With SevenNet-l3i5+D3(BJ) (machine-learned potential), we obtain for AlN in F-43m a volume of 10.4 Å3/atom. Measurements on AlN (P63mc) find a volume of 10.43 Å³/atom (diffraction).

With PET-MAD-S 1.6 (machine-learned potential), we obtain for Sc7InN8 in C2/m (-1% biaxial strain in the (010) plane) a volume of 11.3 Å3/atom.

With PET-OMAD-S (machine-learned potential), we obtain for SrPbTi2O6 in I-42m (+3% biaxial strain in the (001) plane) a volume of 12.4 Å3/atom.

Calculations on MoHf$_2$N$_3$ in #164 (biaxial ε$_∥$ = +2.4%, (0001) plane) with PBE yield a volume of 11.4 Å3/atom.

Calculations on Sc$_2$YN$_3$ in #12 with PET-OMat-S (machine-learned potential) yield a volume of 12.6 Å3/atom.

Calculations on In$_4$Ba$_5$S$_7$Te$_4$ in #44 (biaxial ε$_∥$ = +1%, (001) plane) with PBEsol yield a volume of 31.1 Å3/atom. In the lab, unstrained In4Ba5S7Te4 (Imm2) shows a volume of 31.43 Å³/atom (293 K, diffraction).

Calculations on PdPtGeSi in Pm with MACE-MPA-0 (machine-learned potential) yield a volume of 15.8 Å3/atom.

With PBEsol, we obtain for Ag2In2GeS6 in Cc a volume of 22.6 Å3/atom.

With PBE+D3(BJ), we obtain for SnZrSe$_4$ in #164 a volume of 25.0 Å3/atom.

Calculations on Sn$_2$CaSrO$_6$ in #225 with PBE+D3 yield a volume of 13.8 Å3/atom.

With PBE+U, we obtain for orthorhombic EuSb2Nb2O9 in Cmc2_1 a volume of 14.7 Å3/atom.

With PET-OMAD-S (machine-learned potential), we obtain for ZnGeAs2 in R3m a volume of 22.6 Å3/atom. In the lab, ZnGeAs2 (I-42d) shows a volume of 22.40 Å³/atom (diffraction).

Calculations on Cu (+3% uniaxial deformation along [111]) with PW91 yield a volume of 12.0 Å3/atom. In the lab, unstrained Cu (Fm-3m) shows a volume of 11.81 Å³/atom (diffraction).

With PBE, we obtain for Co$_2$CuGe$_2$ in #51 a volume of 13.0 Å3/atom.

Calculations on WTeO$_6$ in #123 with PBEsol yield a volume of 13.6 Å3/atom.

With r²SCAN, we obtain for Al$_5$Ta$_3$ in #47 a volume of 16.1 Å3/atom.